Simulation summary

Q: What does GGA-PBEsol give for K$_{3}$H$_{2}$Cl in P-3m1?
A: The formation enthalpy is -0.79 eV atom⁻¹.

Q: What does HSE06 hybrid DFT give for Ir$_{2}$Zr$_{2}$Ca in Fmmm?
A: The electronic density of states near the Fermi level (within about 0.4 eV) is 0.549 states/eV per atom and the max. Γ phonon freq. (computed cell) is 275.4 cm-1.

Task: estimate the PBEsol+SOC result for SnRbH in P2$_{1}$/m (fixed KSnH cell) (remark: without LO-TO splitting).
Answer: highest optical phonon frequency at Γ 1504 cm-1

Q: What does r2SCAN meta-GGA give for In$_{2}$GaAlSb$_{4}$ in #8?
A: The hole effective mass (harmonic mean over directions) is 0.070 mₑ.

Task: estimate the PET-MAD-S 1.6 (machine-learned potential) result for Zr$_{2}$SSe$_{3}$ in P-3m1 (remark: doubtful: it includes the strain energy of another functional's geometry).
Answer: formation enthalpy -1.63 eV atom⁻¹

Q: What does r2SCAN meta-GGA give for PdNbSi in I4mm?
A: The basal-plane resistivity due to electron-phonon scattering at 300 K is 50.49 micro-ohm cm, the phonon-limited resistivity along the c axis at 300 K is 176.7 micro-ohm cm, the λ$_{ep}$ is 1.107 and the mean free path l$_{e}$ of conduction electrons at 300 K is 3.005 nm.

Q: What does r2SCAN meta-GGA give for ZnHg$_{2}$Se$_{3}$ in P3m1 (under an applied pressure of 4 GPa)?
A: The calculated bandgap is 0.00 eV.

In the lab, ZnMgO2 (alloy, P63mc) shows a band gap of 4.5 eV (film).
Q: What does DD-RSH-CAM give for ZnMgO$_{2}$ in P-6m2 ((10-10) in-plane biaxial strain of +3%)?
A: The calculated bandgap is 4.50 eV.